First-principles data

zinc blende ZnS (F-43m, cubic) by PBE+D3(BJ) => mean atomic volume 19.5 Å³ per atom [experiment: volume = 19.09 Å³/atom (diffraction)]
MgPd3 (Cmmm) by PBE (remark: doubtful) => ⟨vF⟩ 3.891 10⁵ m/s